First-principles data

compound  space group  system  measured  method  result
monoclinic Ag$_{16}$Cd$_7$SnSi$_8$S$_{32}$ (110) surface  Cm, No. 8  -  -  r2SCAN  surface energy per unit area 0.2 J/m²
Ba2Au3Pb5  Ibam  -  -  r2SCAN  volume 30 Å3/atom
MnGa2F6  C2/c  -  -  r2SCAN  volume 15 Å3/atom
rhombohedral BaTiO3  R3m  -  BaTiO3 (P4mm): formation enthalpy -1659.8 kJ/mol (298 K)  r2SCAN  formation energy from the elements -3.4 eV/atom
Hf4TlN2 (130) surface  Cmcm, #63  -  -  r2SCAN  E$_{vac}$ − E$_F$ 3.9 eV
hexagonal LaMg$_2$Cu$_9$  P6$_3$/mmc, No. 194  -  -  r2SCAN  formation energy from the elements -0.1 eV/atom
orthorhombic BaSnS$_3$ (011) surface  Pnma, No. 62  -  -  r2SCAN  surface energy per unit area 0.4 J/m²
double perovskite barium calcium tungstate  Fm$\bar{3}$m, No. 225  -  -  r²SCAN+U  bulk modulus B$_0$ 124 GPa
cubic Cu$_{15}$Si$_4$  I$\bar{4}$3d, No. 220  -  volume 11.99 Å³/atom (diffraction)  r2SCAN  volume 12 Å3/atom
rhombohedral ordered Hf$_{0.25}$Ti$_{0.75}$Ru  R$\bar{3}$m, No. 166  -  -  r2SCAN  formation energy from the elements -0.8 eV/atom
orthorhombic Li$_3$Ca$_2$SbO$_6$  Fddd, No. 70  -  -  HSE06  formation energy from the elements -2.2 eV/atom
tetragonal ordered Cd$_{0.5}$Zn$_{0.5}$PbSb$_2$  I$\bar{4}$, No. 82  -  -  r²SCAN+rVV10  elastic shear modulus 18 GPa; E 47 GPa
tetragonal Sc$_2$Rh$_3$Au$_3$  P4mm, No. 99  -  -  r2SCAN  theoretical VBM–CBM gap 0.0 eV
Na$_2$ZnAlF$_7$ weberite  -  -  -  r²SCAN+U, scaled to measurement  r2SCAN+U-derived photon energy of Mn(II) emission 2.04 eV
rhombohedral Ba$_2$PdSi (0001) surface  R3m, No. 160  -  -  the study of adsorption in BEEF-vdW (on RPBE's structures)  BEEF-vdW ensemble standard deviation of the CH$_3$ adsorption energy 0.23 eV
orthorhombic SrCaGe  Pnma, No. 62  -  volume 30.77 Å³/atom (diffraction)  r2SCAN  volume 31 Å3/atom
orthorhombic Zn$_2$GaPN$_4$  Pmn2$_1$, No. 31  -  -  HSE06  theoretical minimum direct band gap 3.70 eV
Heusler Co$_2$MnSb  -  -  -  r2SCAN  magnetic moment per atom 1.5 Bohr magnetons per atom
YSbSe3  P21/m  -  -  r2SCAN  magnetic moment per atom 0.0 Bohr magnetons per atom
tetragonal AgCuZnGeTe$_4$  I$\bar{4}$, No. 82  -  -  HSE06  theoretical VBM–CBM gap 0.3 eV
orthorhombic TaTe$_3$ (010) surface  Cmcm, No. 63  -  -  rev-vdW-DF2  E$_{vac}$ − E$_F$ 5.0 eV
orthorhombic rhenium dioxide trifluoride (ReO$_2$F$_3$)  Cmce, No. 64  (021) facet  -  r²SCAN+rVV10  surface energy per unit area 0.1 J/m²
orthorhombic Zr$_3$TaSi$_2$ (111) surface  Fmm2, No. 42  -  -  r2SCAN  surface energy per unit area 2.2 J/m²
trigonal ordered Hf$_{0.5}$Zr$_{1.5}$N  P$\bar{3}$m1, No. 164  -  -  PBEsol  mass density 8.43 g/cm³; energy relative to the most stable decomposition products 46 meV per atom; total DOS at the Fermi energy 1.02 per eV per atom